{"formula": "wurtzite BP", "sg": "P63mc", "xc": "GFN1-xTB (tight binding)", "mean atomic volume [A^3/atom]": 12.0, "lab value": "BP (F-43m): volume 11.68 Å³/atom (diffraction)"}
{"formula": "Fe6ZnGa", "sg": "P2/m", "xc": "MACE-MPA-0 (machine-learned potential)", "mean atomic volume [A^3/atom]": 12.4}
{"formula": "scandium(III) oxide", "sg": "R-3c", "case": "-1% uniaxial strain parallel to [0001]", "xc": "hybrid DFT (HSE06)", "calculated lowest direct bandgap [eV]": 6.230, "lab value": "unstrained Sc2O3 (cubic, Ia-3): band gap 6.0 eV"}
{"formula": "NbW2ReS8", "sg": "Pmm2", "xc": "HSEsol", "calculated lowest direct bandgap [eV]": 1.809}
{"formula": "TaPtS3Se", "case": "two-dimensional structure, biaxial in-plane strain ε = +2%", "xc": "DFT (PBEsol)", "average nearest-neighbor distance ⟨d_NN⟩ [Å]": 2.424, "vertical distance between the top and bottom atoms [Å]": 3.158, "minimum distance from Ta to its nearest neighbors [Å]": 2.331, "longest center-to-vertex distance in the Ta coordination polyhedron [Å]": 3.049}
{"formula": "CdSiNSb", "sg": "P3m1", "case": "+1.5% uniaxial strain along [1-100]", "xc": "MACE-MPA-0 (machine-learned potential)", "strain energy per atom [meV atom⁻¹]": 1.096, "σ_uniaxial (tensile > 0) [GPa]": 1.072}
{"formula": "Ta2NbC3", "sg": "P-3m1", "case": "at a pressure of 1.5 GPa", "xc": "DFT-LDA", "calculated VBM–CBM gap [eV]": 0.00}
{"formula": "Zn2SeTe", "sg": "P3m1", "case": "+2% uniaxial strain parallel to [0001]", "xc": "Stillinger-Weber (force field)", "mean atomic volume [A^3/atom]": 25.9}
{"formula": "Bi4O3Te3", "sg": "C2", "xc": "PBE+D3(BJ)", "heat of formation [eV/atom]": -0.52}
{"formula": "TiVSi2", "sg": "Pmmm", "xc": "SCAN", "remark": "doubtful: it includes the strain energy of another functional's geometry", "heat of formation [eV/atom]": -0.40}
{"formula": "Cs2NaAlCl6", "sg": "Fm-3m", "xc": "LAK", "calculated lowest direct bandgap [eV]": 5.078}
{"formula": "ZrSi2O6", "sg": "C222", "case": "+3.6% biaxial strain parallel to (001), zero out-of-plane strain", "xc": "DFT (PBE)", "electron effective mass m* [mₑ]": 0.82}